At the SCAN+rVV10 level, Ge₄Si₃Sn₅ in P3m1 shows a volume of 26 Å³ per atom.
At the MACE-MPA-0 (machine-learned potential) level, silver indium selenide in P3m1 shows an energy of formation of -0.4 eV per atom. As measured, AgInSe2 (I-42d) has a formation enthalpy of -241.8 kJ/mol.
According to DFT-PBEsol, Sc₂HfPt₃ intermetallic in Immm has an elastic Debye temperature of 250.0 K.
According to DFT-PBEsol, NbPd2P2 in P-3m1 has an elastic constant C33 of 231.1 GPa, an elastic constant C44 of 60.18 GPa, a Drude plasma energy (mean over directions) of 4.953 eV, a Drude plasma energy (in the basal plane) of 4.652 eV, a Drude plasma energy (along c) of 5.505 eV and a resistivity times mean free path, ρλ (mean over directions) of 11.27 10⁻¹⁶ Ω m².
According to r2SCAN+SOC, CuTlTe2 in I-42d (-0.5% biaxial strain in the (001) plane) has a density of states within about 0.2 eV of the Fermi level of 0.084 states/eV per atom, an energy relative to the unstrained cell of 0.285 meV/atom and a mean in-plane stress, positive in tension of -0.268 GPa.
According to DFT-PBEsol, lithium scandium bismuth oxide (LiSc₂BiO₆) in R3 has a bulk modulus of 112 GPa.
At the DFT-r2SCAN level, scheelite-type lutetium arsenate shows a theoretical smallest direct gap of 4.606 eV.
At the SCAN level, titanium tin selenide (TiSn₂Se₆) in C2/m (under biaxial strain of -2% in the (001) plane) shows a density of states within about 0.2 eV of the Fermi level of 0.168 states/eV per atom.
At the DFT-PBEsol level, magnesium indium zirconium nitride (MgIn₂ZrN₄) in I-42m (remark: without LO-TO splitting) shows a top optical phonon of 681 cm⁻¹.
According to DFT (LDA), Ge₃SiSn in Imm2 has an energy of formation of 0.1 eV per atom.
At the PET-OMAD-S (machine-learned potential) level, cadmium zinc selenide (CdZn₃Se₄) in R3m shows a volume of 24 Å³ per atom.
According to PET-OMAD-S (machine-learned potential), Ir₂Ni intermetallic in Immm has a bulk modulus of 339 GPa.
At the MACE-MPA-0 (machine-learned potential) level, La2AuCu in Fm-3m shows an energy of formation of -0.5 eV per atom.
At the PET-MAD-S 1.6 (machine-learned potential) level, In3GaP2As2 in Amm2 (remark: without LO-TO splitting) shows a top optical phonon of 320 cm⁻¹.
According to TM, LaNi₄Cu intermetallic in F-43m has a volume of 14 Å³ per atom.
At the MACE-MPA-0 (machine-learned potential) level, BaAg₂ intermetallic in P6/mmm shows an elastic constant C44 of 17.25 GPa, a Poisson's ratio (Hill average) of 0.283, a longitudinal speed of sound in a polycrystal of 2.788 km/s, a transverse speed of sound in a polycrystal of 1.534 km/s and an elastic Debye temperature of 162.2 K.
According to MACE-MPA-0 (machine-learned potential), HfZr2Ru3Fe3Si3 in Imm2 has a transverse speed of sound in a polycrystal of 3.081 km/s and an elastic Debye temperature of 424.8 K.
According to DFT-PBEsol, niobium cobalt silicide (NbCoSi₂) in P4/nmm has a density of states within about 0.2 eV of the Fermi level of 0.518 states/eV per atom, a shear modulus (Hill average) of 125.5 GPa, a Young's modulus (Hill average) of 308.5 GPa, an elastic constant C11 of 333.1 GPa, an elastic constant C12 of 148.2 GPa and an elastic constant C13 of 120.7 GPa.
According to PET-MAD-S 1.6 (machine-learned potential), calcium magnesium selenide (CaMgSe₂) in R3m has a lowest optical phonon at the zone centre (negative if imaginary) of 105.1 cm⁻¹, a mean lattice thermal conductivity at 300 K of 4.486 W/(m K), a lattice thermal conductivity across the c axis at 300 K of 4.243 W/(m K), a lattice thermal conductivity along the c axis at 300 K of 4.970 W/(m K) and a mean lattice thermal conductivity at 300 K with a single isotope of each element of 4.624 W/(m K).
At the MACE-MPA-0 (machine-learned potential) level, ruthenium carbide (Ru₂C) in Pnnm (with the lattice vectors of Co₂C) shows a lowest optical phonon at the zone centre (negative if imaginary) of 178.6 cm⁻¹.
According to BEEF-vdW, rutile vanadium dioxide (10 GPa) (remark: without LO-TO splitting) has a top optical phonon of 711 cm⁻¹. Experimentally, VO2 (low-temperature phase, P21/c) at ambient pressure has a highest zone-centre phonon of 710 cm⁻¹ (infrared-active, E perpendicular to a_m, infrared spectroscopy).
According to DFT-r2SCAN, BiCaO₆SbTi in R3 has an energy of formation of -2.3 eV per atom.
At the BLYP level, GaLiSTe in Cc shows a theoretical smallest direct gap of 1.639 eV.
At the DFT-HSE06 level, MgZn3S4 in P-43m shows a theoretical band gap of 3.6 eV. Experimentally, Zn0.75Mg0.25S (alloy, P63mc) has a band gap of 3.95 eV (film, 300 K, optical transmission).
At the r2SCAN+SOC level, CdGaInSe₂Te₂ in C2 shows a volume of 31 Å³ per atom.
At the PET-MAD-S 1.6 (machine-learned potential) level, Ga2AlP2As in P3m1 (+3.6% biaxial strain in the (0001) plane) shows an energy relative to the unstrained cell of 27.33 meV/atom and a mean in-plane stress, positive in tension of 5.463 GPa.
At the DFT-HSE06 level, tin silicide (SnSi₂) in I4₁/amd (under biaxial strain of -0.8% in the (110) plane) shows a theoretical band gap of 0.6 eV.
According to DFT-HSE06, TaW₂Mo₃ intermetallic in P4/mmm has a volume of 16 Å³ per atom.
At the DFT-HSE06 level, lanthanum gallium silicide (La₄Ga₃Si₅) in Cm shows a theoretical band gap of 0.0 eV.
According to EV93, zinc metavanadate in Amm2 has a mean electron mass of 1.83 electron masses.
According to BEEF-vdW, Br₂I₄MoRb₂ in I4/mmm has a net moment of 0.2 μB per atom.
At the DFT-PBEsol level, molybdenum diphosphide in C2/m (+3% equibiaxial strain in (001), other strain components zero) shows a lowest optical phonon at the zone centre (negative if imaginary) of 171.1 cm⁻¹.